Calculated properties

formula  symmetry  experimental value  functional  volume [Å³/atom]
ScNiAs  F-43m  -  HSE06  16.2
Ni₂HgAl₃  R3̄m, No. 166  -  r2SCAN  15.2
SrAg₄Sb₂  R3̄m, No. 166  volume 23.19 Å³/atom (295 K, diffraction)  r2SCAN+rVV10  23.0
NaMn2Ge2  I4/mmm  -  revTPSS  17.2
WMoS₈  Amm2, No. 38  -  vdW-DF-cx  20.2
Mg2TiS4  Cmmm  -  rev-vdW-DF2  19.2
Y₈Cu₇MgO₂₀  P1, No. 1  -  r2SCAN+U  13.1
TaNbO₃F₃  R3m, No. 160  -  PBEsol  15.5
YTaRu4SnGe  P4/mmm  -  r2SCAN  16.1
Mg₂₀CoO₂₁  P3̄m1, No. 164  -  r2SCAN+U  9.3
Na₄Pd₂O  P4/nmm, No. 129  -  r2SCAN  16.1
TiVO₃  R32, No. 155  -  r2SCAN+U  10.4
Nb₂ReRu  Fm3̄m, No. 225  -  r2SCAN  16.0
Ba₃Co₂F₁₂  Pn3̄m, No. 224  -  r2SCAN+rVV10  15.0
Pm₃S₄  I4̄3d, No. 220  -  r2SCAN+rVV10  21.9
In₂AsSe  P4/mmm, No. 123  -  r2SCAN  23.7
CuCdSnGeSiAs₅  P1, No. 1  -  r2SCAN+rVV10  23.5
Li₂GaB₂  R3̄m, No. 166  -  r2SCAN+rVV10  12.2
khatyrkite (copper dialuminide)  -  volume 14.96 Å³/atom (diffraction)  LDA  14.0
BaOs₂As₂  I4/mmm, No. 139  -  revTPSS  21.1
LiB2C2  P-3m1  -  optB86b-vdW  8.2
Tl₈SeSBr₄  I4̄, No. 82  -  r2SCAN  33.2
Ra₃Sc₂IrO₉  P3̄m1, No. 164  -  r2SCAN  15.0
TiN (titanium mononitride)  P6₃/mmc, No. 194  TiN (Fm-3m): volume 9.51 Å³/atom (diffraction)  r2SCAN  9.6
Ca₃Fe₇Si₆O₂₄  C2, No. 5  -  r2SCAN+U  10.6
SrLaZnTl  P4/nmm, No. 129  -  r2SCAN  30.5
Y6Bi2O7  P-4m2  -  r2SCAN+rVV10  18.4
Y₃Te₂Se₂  Cmmm, No. 65  -  r2SCAN+rVV10  29.9
GeSe (germanium monoselenide)  Cmc2₁, No. 36  GeSe (Pnma): volume 22.57 Å³/atom (diffraction)  r2SCAN+D4  24.2
KB₃S₅  P1, No. 1  -  r2SCAN+rVV10  20.1
Pb₃In₂S₆  C2/m, No. 12  -  r2SCAN  25.3
Mn3Co3GeSiP  P-6  -  r2SCAN  12.0